silica (P2₁3, cubic) by HSE06@PBE -> computed minimum vertical band gap 7.483 eV; vs experiment: SiO2 (P42/mnm): optical gap 8.75 eV (single crystal, 290 K, optical absorption threshold)
cesium tin(IV) iodide double perovskite, (001) in-plane biaxial strain of -3%, no out-of-plane cell relaxation by PET-MAD-S 1.6+D3(BJ) (machine-learned potential) (remark: without LO-TO splitting) -> top zone-centre optical mode 172 cm⁻¹
MgPb₃O₄ (P4mm, tetragonal) by rev-vdW-DF2 -> reciprocal of the direction-averaged inverse hole effective mass 2.010 m_0
CoCuGe₂ (Pnnm, orthorhombic), at the lattice parameters of IrCuGe₂ by DFT (PBE) -> density of states within about 0.2 eV of the Fermi energy 0.684 states/eV per atom
Ni₉Al₃C (P4/mmm, tetragonal), at a pressure of 6 GPa by DFT (PBEsol) -> density of states within about 0.4 eV of the Fermi energy 0.605 states/eV per atom
NaLaZr₂O₆ (Cmmm, orthorhombic) by DFT (PBE) -> mean atomic volume 13.9 Å³ per atom
Pb₂MgSeTe₂ (P-3m1, trigonal) by DFT-LDA -> CBM effective mass 0.23 m_0
TiTaNbC₃ (P3m1, trigonal) by DFT (PBE) -> density of states within about 0.4 eV of the Fermi energy 0.317 states/eV per atom
RhHgPb₄ (I422, tetragonal), +0.75% uniaxial deformation along [100] by PET-OMAD-S (machine-learned potential) -> E(ε) − E(0) 0.206 meV atom⁻¹, uniaxial stress (tension positive) 0.356 GPa
NaAsNF (R3m) by PET-MAD-S 1.6 (machine-learned potential) -> formation enthalpy -1.01 eV per atom
beryllium oxide (F-43m, cubic) by PET-OMAD-S (machine-learned potential) -> isotropic shear modulus μ (Hill approximation) 142.2 GPa, Hill-averaged Young's modulus 347.9 GPa, C11 329.1 GPa, C12 149.5 GPa, C44 193.6 GPa, Poisson's ratio (Voigt–Reuss–Hill average) 0.223; vs experiment: BeO (P63mc): shear modulus 161.8 GPa (polycrystal, 298 K), Poisson's ratio 0.201 (isotropic average of measured elastic constants); BeO (phase not stated): Young's modulus 345 GPa (substrate ceramic with traces of glass)
4H-silicon carbide (P6₃mc, hexagonal), initial structure: P63mc, variant 1 by PET-OMAD-S (machine-learned potential) -> mean atomic volume 10.4 Å³ per atom; vs experiment: SiC (R3m): volume 10.33 Å³/atom (diffraction)
NbW3S8 (P-6m2) by GFN1-xTB (tight binding) (remark: without LO-TO splitting) -> top zone-centre optical mode 446 cm⁻¹
SrFe₂P₂O₈ (R-3, rhombohedral) by r2SCAN meta-GGA -> net spin moment 0.61 μ_B/atom
GaAl₃P₂As₂ (Pm, monoclinic), +2.4% uniaxial deformation along [001] by PBEsol+SOC -> CBM effective mass 0.29 m_0
W2CSi (R-3m), at 4.5 GPa by DFT (PBEsol) -> density of states within about 0.2 eV of the Fermi energy 0.545 states/eV per atom, ⟨v_F⟩ 5.110 10⁵ m/s